| Formula | Symmetry | Theory | Result | experiment |
|---|---|---|---|---|
| monoclinic KNa2POS3 | No. 8 | r2SCAN shifted to the HSE06 gap | index of refraction at 589 nm for light polarized 8° from the c-axis 1.81; b-axis refractive index at 589 nm 1.93; refractive index at 589 nm nearly normal to the bc plane 1.94 | - |
| tetragonal LaRuGe | No. 129 | r²SCAN | formation enthalpy -0.74 eV atom⁻¹ | - |
| ZrP2O7 | Pa-3 | r²SCAN | n(Zr 4d) per atom summed over filled states 1.7; Zr 4d-band center vs. VBM (occupied states) -3.89 eV; n(P 3p) per atom summed over filled states 1.0; P 3p-band center vs. VBM (occupied states) -5.21 eV; n(O 2p) per atom summed over filled states 5.0; O 2p-band center vs. VBM (occupied states) -2.67 eV | - |
| C16H6AuCuF10N2 | P1 | r2SCAN+rVV10 | atomic volume 11.2 Å3/atom | volume = 12.25 Å³/atom (173 K, diffraction) |
| Na2HgGeO4 | Pmn21 | r²SCAN | average Bader charge of Na 0.87 e; average Bader charge of Hg 0.96 e; average Bader charge of Ge 2.41 e; average Bader charge of O -1.28 e | - |
| orthorhombic MgHg2S3 | No. 44 | r2SCAN+rVV10 | bulk modulus 61 GPa | - |
| orthorhombic RbLuMnS3 | No. 63 | r2SCAN+rVV10 | m_h* along b 2.3 mₑ; c-axis hole effective mass 4.6 mₑ; effective hole mass parallel to a 8.1 mₑ | - |
| GeSe | Pmmn | r²SCAN | closest Ge–Se contact distance 2.59 Å | - |
| La3Ni2Si4 | C2/m | r²SCAN | bulk modulus 94 GPa | - |
| C36 ZrFe2 | - | r²SCAN | atomic volume 15.0 Å3/atom | ZrFe2 (Fd-3m): volume = 14.83 Å³/atom (diffraction) |
| KGdW2O8 | C2/c | r²SCAN | formation enthalpy -2.74 eV atom⁻¹ | - |
| orthorhombic Ba4Ga3Si | No. 25 | r²SCAN | relative change in magnetic moment per unit volumetric strain, (dM/M)/(dV/V) 0.79; bulk modulus (K) 23.7 GPa | - |
| tetragonal FeNi5Cu2 | No. 139 | r²SCAN | absorption cross section per particle volume (C_abs/V) for a small sphere immersed in water, 400 to 700 nm 15 μm²/μm³; absorption cross section per particle volume (C_abs/V) for a small sphere immersed in water, 700 to 1350 nm 3.6 μm²/μm³ | - |
| CsC4O3N2H4I | P-1 | r2SCAN shifted to the HSE06 gap | long-wavelength limit of the optical refractive index n_∞ 1.68; high-frequency relative permittivity 2.82; real part of the complex refractive index at 589 nm 1.71; Δn (long-wavelength limit) 0.204; optical anisotropy Δn (589 nm) 0.221; constringence 29 | - |
| monoclinic VO2 (vanadium dioxide) | No. 15 | HSE06 | calculated min. direct gap 2.31 eV | - |
| tetragonal NiBi4 | No. 125 | r2SCAN+rVV10 | average Bader charge of Ni -0.24 e; average Bader charge of Bi 0.06 e | - |
| cubic Co4AuSe8 | No. 216 | r²SCAN | N(E_F) 0.64 per eV per atom | - |
| tetragonal ErCu2Si2 | No. 139 | r²SCAN | wavelength of the reflectance dip 510 nm; reflectivity at the bottom of the spectral dip 44 % | - |
| Rb2OsO2F4 | C2/m | r2SCAN + spin-orbit coupling | electronic band gap at the r2SCAN+SOC level 1.64 eV | - |
| tetragonal DyCu2Si2 | No. 139 | r²SCAN | atomic volume 15.5 Å3/atom | - |
| SrYS2 | R-3m | r²SCAN | average Bader charge of Sr 1.41 e; average Bader charge of Y 1.83 e; average Bader charge of S -1.62 e | - |
| tetragonal Zr2TiAuN | No. 123 | r²SCAN | unscreened Drude plasma energy 3.00 eV; smallest eigenvalue of the unscreened plasma frequency tensor 2.84 eV; lowest plasmon energy ħω_pl 13.59 eV; solar absorptivity of the opaque material 47 %; T_lum (film thickness 10 nm) 24 %; spectral extent of optical hyperbolicity 0.00 eV | - |
| CsNa2SbO4 | I-42m | r²SCAN | average Bader charge of Cs 0.83 e; average Bader charge of Na 0.88 e; average Bader charge of Sb 2.75 e; average Bader charge of O -1.34 e | - |
| orthorhombic CsGdCdO3 | No. 63 | HSE06 | calculated min. direct gap 3.72 eV | - |
| hexagonal Fe5Ge2 | No. 185 | r²SCAN | magnetisation μ_0M 1.68 T; spin polarisation P(E_F) -59 % | - |
| triclinic BiGaCl | No. 2 | r2SCAN+rVV10 | atomic volume 29.6 Å3/atom | - |
| HfCuGa2 | Cmcm | r²SCAN | unsigned quadrupole coupling constant (QCC) of Cu 14.9 MHz; highest NQR transition frequency for Cu 7.43 MHz; electric field gradient (EFG) V_zz at gallium nuclei 5.44 ×10²¹ V/m²; EFG asymmetry (Ga) 0.18; unsigned quadrupole coupling constant (QCC) of Ga 22.5 MHz; highest NQR transition frequency for Ga 11.3 MHz | - |
| orthorhombic LiNiN | No. 26 | r²SCAN | closest Ni–N contact distance 1.71 Å; closest Li–N contact distance 2.08 Å | - |
| tetragonal CaCuAuP | No. 129 | r²SCAN | unscreened Drude plasma energy 4.60 eV; smallest eigenvalue of the unscreened plasma frequency tensor 1.46 eV; lowest plasmon energy ħω_pl 13.17 eV; solar absorptivity of the opaque material 47 %; T_lum (film thickness 10 nm) 43 %; spectral extent of optical hyperbolicity 0.43 eV | - |
| orthorhombic KNiPuS3 | No. 63 | r²SCAN | closest Ni–S contact distance 2.26 Å; closest Pu–S contact distance 2.69 Å; closest K–S contact distance 3.25 Å | - |
| trigonal Tl2Ni3PtSe6 | No. 164 | r²SCAN | average Bader charge of Tl 0.50 e; average Bader charge of Ni 0.35 e; average Bader charge of Pt 0.17 e; average Bader charge of Se -0.37 e | - |
| monoclinic Y6GeSb2Se3 | No. 12 | r2SCAN+rVV10 | N(E_F) 0.29 per eV per atom | - |